Computed values

| Crystal | Space group | Case | Functional | Remark | Result | lab value |
|---|---|---|---|---|---|---|
| intermetallic Ti₄CrNi₃ | P4/mmm | - | RPA@r2SCAN | doubtful: it includes the strain energy of another functional's geometry | formation energy -0.25 eV per atom | - |
| post-perovskite magnesium metagermanate | - | +2% biaxial strain in the (100) plane, other dimensions held | r2SCAN | - | median photon energy hν for optical transitions 11.11 eV; E_strained − E_unstrained 9.781 meV atom⁻¹; half-trace of the in-plane stress tensor (compression negative) 8.781 GPa | - |
| cesium yttrium sulfide CsYS₂ | R3̄m | - | HSE06 | - | formation energy -2.03 eV per atom | - |
| ordered Si₂.₅Ge₁.₅C | R3m | - | r2SCAN | - | cell volume per atom 16.6 Å^3/atom | - |
| intermetallic VNb₅Sn₂ | P4̄m2 | +0.8% biaxial strain in the (100) plane | PBEsol | - | cell volume per atom 17.8 Å^3/atom | - |
| BaAg2Pd | Cmcm | +1.6% biaxial strain in the (100) plane | r2SCAN | - | cell volume per atom 25.4 Å^3/atom | - |
| Ag₃AsO₄ (trisilver arsenate) | P4̄3n | -1% biaxial strain in the (001) plane | r2SCAN | - | DOS within ~0.4 eV of E_F 0.250 states/eV per atom; E_strained − E_unstrained 0.955 meV atom⁻¹; half-trace of the in-plane stress tensor (compression negative) -0.923 GPa | - |
| CsK2F3 | P-3m1 | - | PET-MAD-S 1.6+D3(BJ) (machine-learned potential) | - | elastic stiffness coefficient c44 21.46 GPa; Hill-averaged Poisson ratio 0.304; longitudinal sound velocity v_l (polycrystalline) 3.882 km s⁻¹; shear sound speed (polycrystalline) 2.061 km s⁻¹; θ_D^el 248.5 K | - |
| intermetallic Mn₆ZnSn | Pm | - | MACE-MPA-0 (machine-learned potential) | doubtful | formation energy 0.11 eV per atom | - |
| Pb3Zn3S2Se4 | Cm | - | rMS-RPBEl | doubtful: it includes the strain energy of another functional's geometry | formation energy -0.43 eV per atom | - |
| barium copper oxide BaCu₂O₂ | I4₁/amd | - | r2SCAN | - | hole effective mass (harmonic mean over directions) 0.960 m_0 | - |
| NbGeO₄ | Cmmm | +2% biaxial strain in the (001) plane | SCAN | - | DOS within ~0.2 eV of E_F 0.237 states/eV per atom | - |
| cobalt chromium selenide CoCr₂Se₄ | C2/m | +3% biaxial strain in the (001) plane, other dimensions held | PBEsol+DMFT | - | highest long-lived on-site d-electron moment in the paramagnetic (PM) phase 3.193 μ_B; max. instantaneous d moment 3.436 μ_B | - |
| Hf2FeCo | P4/mmm | - | PBEsol | - | DOS within ~0.2 eV of E_F 0.731 states/eV per atom; mean carrier speed at the Fermi energy 3.430 10⁵ m/s; spin polarisation near the Fermi level 28.39 %; highest spin moment of any atom 0.542 μ_B; MAE per atom (> 0 for easy axis) 0.011 meV atom⁻¹; uniaxial magnetocrystalline anisotropy constant K_u (positive for easy axis) 0.115 MJ/m³ | - |
| strontium hafnium sulfide Sr₂HfS₄ | Pbam | - | r2SCAN | - | cell volume per atom 25.0 Å^3/atom | - |
| intermetallic MnIrNiAl | Pmmm | - | r2SCAN | doubtful: it relaxed to a cell whose proportions differ from the given one's by over 8%; without LO-TO splitting | top zone-centre optical mode 365 1/cm | - |
| niobium zirconium carbide NbZr₂C₂ | Immm | - | SevenNet-0 (machine-learned potential) | - | cell volume per atom 14.9 Å^3/atom | - |
| PbSnSeTe | P4mm | - | HSE06 | - | calculated E_gap 0.34 eV | - |
| M'-yttrium orthotantalate | P2/c | +2.4% shear strain between [100] and [010] | sX-LDA | - | calculated E_gap 5.36 eV | unstrained YTaO4 (P2/c): band gap = 5.1 eV (powder, absorption edge and luminescence excitation) |
| lithium tantalum bismuth oxide Li₆TaBiO₈ | Fmm2 | -3% uniaxial strain along [010] | evGW0@r2SCAN | - | calculated lowest direct band-gap energy E_dir 4.941 eV | - |
| In₄Al₃As₄Sb₃ | R3m | - | HSE06 | - | calculated lowest direct band-gap energy E_dir 0.207 eV | - |
| SnCd₄SSe₄ | R3m | - | r2SCAN+rVV10 | - | formation energy -0.63 eV per atom | - |
| BSb | P42/mnm | +1.2% shear strain between [110] and [001] | PBEsol+D3(BJ) | - | hole effective mass (harmonic mean over directions) 0.290 m_0; E_strained − E_unstrained 0.606 meV atom⁻¹; shearing stress 0.876 GPa | - |
| intermetallic Co₃Pt | I4/mmm | -4.5% uniaxial strain along [001] | MEAM (force field) | - | cell volume per atom 12.3 Å^3/atom | - |
| intermetallic AgCu₂Al₄ | Cmmm | - | PET-OMat-S (machine-learned potential) | - | lowest zone-center optical phonon frequency (negative if imaginary) 64.84 1/cm | - |
| AlSe (aluminium monoselenide) | Fm3̄m | on the lattice of InSe | LDA | - | DOS within ~0.2 eV of E_F 0.537 states/eV per atom; mean carrier speed at the Fermi energy 7.512 10⁵ m/s | - |
| trigonal tellurium | - | - | PET-MAD-S 1.6 (machine-learned potential) | doubtful: it relaxed to a cell whose proportions differ from the given one's by over 8% | lowest zone-center optical phonon frequency (negative if imaginary) 83.61 1/cm | - |
| barium molybdenum oxide Ba₃Mo₂O₉ | R3̄m | - | PBEsol | - | formation energy -2.68 eV per atom | - |
| Ag (metallic silver) | Im3̄m | +3.6% uniaxial strain along [001] | EAM (force field) | - | E_strained − E_unstrained -1.111 meV atom⁻¹; σ_uniaxial (tensile > 0) -0.647 GPa | - |
| manganese boride Mn₃B₄ | Immm | at 4 GPa | v2-sregTM | - | DOS within ~0.2 eV of E_F 0.435 states/eV per atom; spin polarisation near the Fermi level 7.65 %; highest spin moment of any atom 2.124 μ_B | Mn3B4 (Immm) at ambient pressure: ordered moment = 0.44 μB (powder, for Mn, Mn at 4(g) site, neutron diffraction) |
| intermetallic Sr₂Au₄AgSn₃ | P4̄m2 | -1% biaxial strain in the (001) plane | r2SCAN | - | cell volume per atom 24.4 Å^3/atom | - |
| NaF2H | R-3m | - | PBEsol | - | ρ_calc 2.160 g cm⁻³; average nearest-neighbor distance 1.435 angstrom; a-axis lattice constant 3.463 angstrom; c-axis lattice parameter 13.77 angstrom; average distance from the Na site to its 6 nearest neighbors 2.307 angstrom | density = 2.14 g/cm³, a = 3.468, c = 13.76 Å (CsCl2I type, 298 K) |